{"formula": "Sn2C", "sg": "Fm-3m", "xc": "DFT (PBEsol)", "density of states within about 0.2 eV of the Fermi level [states/eV per atom]": 0.283, "mean Fermi velocity [10⁵ m/s]": 7.549}
{"formula": "NaGaHfTe4", "sg": "Cm", "xc": "HSE06 hybrid DFT", "calculated band gap [eV]": 0.3}
{"formula": "Sc4Ag2LiAl", "sg": "No. 166", "xc": "PET-OMat-S (machine-learned potential)", "elastic constant C44 [GPa]": 23.81, "Poisson's ratio (Hill average)": 0.313, "longitudinal speed of sound in a polycrystal [km/s]": 4.813, "transverse speed of sound in a polycrystal [km/s]": 2.510, "elastic Debye temperature [K]": 306.5}
{"formula": "CsClF2", "sg": "No. 166", "xc": "HLE17", "calculated smallest direct gap [eV]": 4.325}
{"formula": "Sc2Si4O11", "sg": "No. 2", "xc": "PET-MAD-S 1.6+D3(BJ) (machine-learned potential)", "volume [Å³/atom]": 14}
{"formula": "Sb2STe2", "sg": "No. 10", "case": "uniaxial strain ∥ [010]: -1%", "xc": "HSE06+D3", "lattice constant a [Å]": 7.127, "lattice constant b [Å]": 4.085, "lattice constant c [Å]": 10.42, "density [g/cm³]": 5.926, "mean distance to the nearest neighbour [Å]": 2.793, "shortest distance from Sb to its first shell of neighbours [Å]": 2.622}
{"formula": "VHfTaS6", "sg": "R-3", "case": "R-3 order with 0% unlike pairs", "xc": "SevenNet-0 (machine-learned potential)", "remark": "doubtful: it includes the strain energy of another functional's geometry", "energy relative to the R3 order [meV/atom]": 14.18}
{"formula": "YTiCu6", "sg": "No. 25", "xc": "DFT (PBEsol)", "bulk modulus [GPa]": 118}
{"formula": "HfRhP", "sg": "No. 62", "case": "-1.5% (001) biaxial strain", "xc": "HSE06 hybrid DFT", "volume [Å³/atom]": 15}
{"formula": "Hg3Al2Se6", "sg": "No. 146", "xc": "MACE-MPA-0 (machine-learned potential)", "bulk modulus [GPa]": 28}
{"formula": "C10H7Bi3", "sg": "No. 2", "case": "same cell size and shape as C10H7Sb3", "xc": "HSE06+D3", "calculated band gap [eV]": 1.2}
{"formula": "Zn4NiMnGa2", "sg": "P4/mmm", "xc": "PBEsol+SOC", "remark": "not the ground state", "calculated band gap [eV]": 0.0}
{"formula": "Ti5In4", "sg": "No. 139", "xc": "vdW-DF-C09", "density of states within about 0.2 eV of the Fermi level [states/eV per atom]": 0.767}
{"formula": "anatase TiO2", "sg": "I41/amd", "xc": "GFN1-xTB (tight binding)", "remark": "doubtful", "electron effective mass [m_e]": 1.04, "experiment": "electron mass 1 m_e (anatase, approximate)"}
{"formula": "Rh8Cu", "sg": "No. 139", "xc": "GAM", "remark": "doubtful: it includes the strain energy of another functional's geometry", "formation energy [eV/atom]": 0.1}
{"formula": "Sc3PtAu2", "sg": "No. 123", "xc": "DFT (PBEsol)", "density of states within about 0.2 eV of the Fermi level [states/eV per atom]": 0.725}
{"formula": "MnPd3Ni4", "sg": "No. 71", "case": "same cell size and shape as MnPd3Cu4", "xc": "BEEF-vdW", "density of states within about 0.2 eV of the Fermi level [states/eV per atom]": 1.183, "spin polarisation near the Fermi level [%]": -75.83, "largest spin moment on one atom [μB]": 3.902}
{"formula": "Pb2BeCd3Se6", "sg": "No. 156", "xc": "rSCAN", "calculated band gap [eV]": 0.9}
{"formula": "CrVF6", "sg": "No. 148", "xc": "HSE06 hybrid DFT", "largest spin moment on one atom [μB]": 2.870}
{"formula": "Lu3IrCo2", "sg": "No. 164", "xc": "DFT (PBEsol)", "density [g/cm³]": 13.47, "mean distance to the nearest neighbour [Å]": 2.784, "lattice constant a [Å]": 4.596, "lattice constant c [Å]": 11.26, "mean distance from the Lu site to its first shell of neighbours [Å]": 2.957}
{"formula": "monoclinic Cu2SiS3", "sg": "Cc", "case": "at 10 GPa", "xc": "HSE06 hybrid DFT", "calculated smallest direct gap [eV]": 2.717, "hole mass (harmonic mean over directions) [m_e]": 0.685, "experiment": "Cu2SiS3 (Cc) at ambient pressure: band gap 2.56 eV (powder)"}
{"formula": "silver aluminum sulfide", "sg": "No. 33", "case": "uniaxial strain ∥ [001]: -1.5%", "xc": "optB88-vdW", "electron effective mass [m_e]": 0.23}
{"formula": "BaBi2", "sg": "No. 11", "xc": "r2SCAN meta-GGA", "lattice constant a [Å]": 5.305, "lattice constant b [Å]": 4.621, "lattice constant c [Å]": 9.650, "density [g/cm³]": 7.985, "mean distance to the nearest neighbour [Å]": 3.274, "β of the conventional cell [°]": 102.5}
{"formula": "In5As3S3", "sg": "Pmm2", "case": "+2.4% biaxial strain in the (010) plane", "xc": "HSE06 hybrid DFT", "volume [Å³/atom]": 30}
{"formula": "NbZnCd2In3", "sg": "No. 12", "xc": "r2SCAN meta-GGA", "density [g/cm³]": 7.898, "mean distance to the nearest neighbour [Å]": 2.963, "lattice constant a [Å]": 10.22, "lattice constant b [Å]": 6.010, "lattice constant c [Å]": 6.013, "β of the conventional cell [°]": 124.0}
{"formula": "HgPb4S3Se2", "sg": "No. 139", "xc": "DFT (PBEsol)", "bulk modulus [GPa]": 48}
{"formula": "YInN2", "sg": "No. 12", "xc": "r2SCAN meta-GGA", "electron effective mass [m_e]": 0.19}
{"formula": "stannite CFTS", "xc": "DFT-LDA", "remark": "not the ground state; doubtful: it includes the strain energy of another functional's geometry", "formation energy [eV/atom]": -0.4, "experiment": "formation enthalpy -417.3 kJ/mol (298.15 K, calorimetry of reaction from binary sulfides)"}
{"formula": "Co4FePtNi12", "sg": "No. 2", "case": "uniaxial strain ∥ [100]: +2%", "xc": "HSE12", "density of states within about 0.4 eV of the Fermi level [states/eV per atom]": 0.179, "spin polarisation near the Fermi level [%]": 7.31, "largest spin moment on one atom [μB]": 3.414}
{"formula": "RbLi2LaCl6", "sg": "No. 148", "xc": "DFT (PBEsol)", "elastic constant C33 [GPa]": 22.18, "elastic constant C44 [GPa]": 5.36, "Poisson's ratio (Hill average)": 0.296, "longitudinal speed of sound in a polycrystal [km/s]": 3.142, "transverse speed of sound in a polycrystal [km/s]": 1.693, "elastic Debye temperature [K]": 181.0}
{"formula": "ZnRh7", "sg": "No. 225", "xc": "PBEsol+DMFT", "largest lasting moment of a d shell in the paramagnet [μB]": 0.120, "largest instantaneous moment of a d shell [μB]": 1.329, "mass enhancement of the quasiparticles": 1.225}
{"formula": "YLuAu6", "sg": "No. 25", "case": "uniaxial strain ∥ [001]: +1.5%", "xc": "DFT (PBEsol)", "volume [Å³/atom]": 19}